Debye temperature, by material and method

### SrMn2Ge2 (I4/mmm)
| source | value | notes |
|---|---|---|
| r2SCAN | 361 K | calculated |
| experiment | 346 K | polycrystal, calorimetric, linear Cp/T vs T^2 fit below 4 K |

### LaNiO3 (R-3c)
| source | value | notes |
|---|---|---|
| r²SCAN+U | 482 K | calculated |
| experiment | 465 K | rhombohedral perovskite, single crystal, calorimetric, specific heat |

### LaPtSi3 (I4mm)
| source | value | notes |
|---|---|---|
| r2SCAN | 367 K | calculated |
| experiment | 344 K | tetragonal BaNiSn3-type, powder, calorimetric, specific heat |

### Cu3SbSe4 (I-42m)
| source | value | notes |
|---|---|---|
| r²SCAN+rVV10, from the elastic constants | 235 K | calculated |
| r2SCAN | 240 K | calculated |
| experiment | 238 K | polycrystal, 96.6% dense, from elastic constants, from sound velocities measured at room temperature |

### Y2O2(SO4) (C2/c)
| source | value | notes |
|---|---|---|
| r2SCAN | 485 K | calculated |
| experiment | 360 K | powder, calorimetric, common value for Y, La and Eu compounds, +/-50 K, heat-pulse calorimetry |

### B20 RhGe
| source | value | notes |
|---|---|---|
| r2SCAN | 311 K | calculated |
| experiment | 357 K | calorimetric, T^3 term of the low-temperature heat capacity |

### LaNi2P2 (I4/mmm)
| source | value | notes |
|---|---|---|
| r2SCAN | 362 K | calculated |
| PBEsol | 466.1 K | calculated |
| PET-OMAD-S (machine-learned potential) | 414.9 K | calculated |
| experiment | 426 K | ThCr2Si2-type body-centred tetragonal, ceramic, calorimetric, low-temperature heat capacity |

### SrCu2O3 (Cmmm)
| source | value | notes |
|---|---|---|
| r2SCAN | 433 K | calculated |
| experiment | 400 K | calorimetric, approximate value, low-temperature specific heat |